Computed values

D019 Al₃Y (space group P6₃/mmc, No. 194), (0001) plane strained biaxially by -2.4% | PET-OMAD-S (machine-learned potential) | mean atomic volume: 18.5 Å³ per atom
rhombohedral potassium beryllium arsenide (K₄BeAs₂) (space group R3̄m, No. 166) | PBEsol | lowest optical-branch frequency at the BZ center (negative for an imaginary mode): 40.19 cm^-1
WMo3Se8 (space group P-6m2), +0.5% uniaxial strain along [1-100] | GFN1-xTB (tight binding) | E_strain: 0.202 meV per atom | uniaxial tensile stress (negative in compression): 0.653 GPa
orthorhombic Nb-Mo-Ru-Co compound NbMoRuCo (space group Pmmm, No. 47), (100) plane strained biaxially by -1% | PET-OMat-S (machine-learned potential) | mean atomic volume: 14.4 Å³ per atom
trigonal Al₂GaNAs₂ (space group P3m1, No. 156) | PBE | theoretical density: 4.206 g cm⁻³ | average nearest-neighbour interatomic distance: 2.197 Å | unit-cell edge length a: 3.759 Å | cell parameter along the c axis: 9.279 Å | average distance from the N site to its 4 nearest neighbors: 2.140 Å
rhombohedral bismuth rhodium chromium oxide (BiRh₂CrO₆) (space group R3, No. 146) | r2SCAN | highest spin magnetic moment among all atomic sites: 2.870 μB
tetragonal lead iron fluoride (PbFeF₄) (space group I4/mcm, No. 140) | r2SCAN | highest spin magnetic moment among all atomic sites: 3.720 μB
GeSb₂S₄, ultrathin sheet, under an in-plane biaxial strain of -0.5% | LDA (remark: doubtful: the gap is so narrow that the bands may be crossed or inverted) | calculated minimum vertical band gap: 0.400 eV
Li2O (space group Pn-3m) | r2SCAN+D3(BJ) | mean atomic volume: 11.7 Å³ per atom [expt.: Li2O (Fm-3m): volume 8.23 Å³/atom (diffraction)]
Pb3ZnS4 (space group R-3m), on the lattice of Pb3ZnSe4 | PBEsol | calculated bandgap: 0.41 eV
monoclinic B₂Nb₂SO₇ (space group Cm, No. 8) | PBE0@PBE | calculated bandgap: 3.15 eV
YScAl2O6 (space group P21/c) | SevenNet-0+D3(BJ) (machine-learned potential) | heat of formation: -3.21 eV/atom